Simulation summary

According to DFT-r2SCAN, Rb2HfIrO6 (Fm-3m) has a volume of 13 Å³/atom. According to DFT-r2SCAN, RbAu3S2 (P-3m1) has a net moment of 0.0 μB/atom. According to DFT-r2SCAN, Ba5Sn3 (I4/mcm) has a net moment of 0.0 μB/atom. At the r2SCAN+rVV10 level, RbScZrO4 (P2_1/m) shows a density of 4.03 g/cm³, an energy above competing phases of 35 meV/atom and a cohesive energy of 6.56 eV/atom. At the HSEsol level, Tl2TeCl6 (Fm-3m) shows a volume of 28 Å³/atom. When it is measured, the volume is 28.68 Å³/atom (diffraction). At the DFT-r2SCAN level, Tl2CrTiCl6 (C2) shows a volume of 26 Å³/atom. At the DFT-r2SCAN level, Cs7Fe4As4Cl5 (P4/mmm) shows a volume of 30 Å³/atom. At the DFT-r2SCAN level, LiCuGa2 (Fm-3m) shows a density of 6.37 g/cm³, a cohesive energy of 2.98 eV/atom and a states at Fermi level of 0.234 per eV per atom. According to DFT-r2SCAN, Sc2NiGa8 (P4/mmm) has a shear modulus of 45.2 GPa and a Young's modulus of 117 GPa. According to r2SCAN+rVV10, BaBi2O4 (P4/mmm) has a calculated band gap of 0.3 eV. According to DFT-r2SCAN, ScPt4AuGe (P4/mmm) has a shear modulus of 64.2 GPa and a Young's modulus of 174 GPa. At the r2SCAN+rVV10 level, Rb2NaAu3Bi2 (P2/m) shows a net moment of 0.0 μB/atom.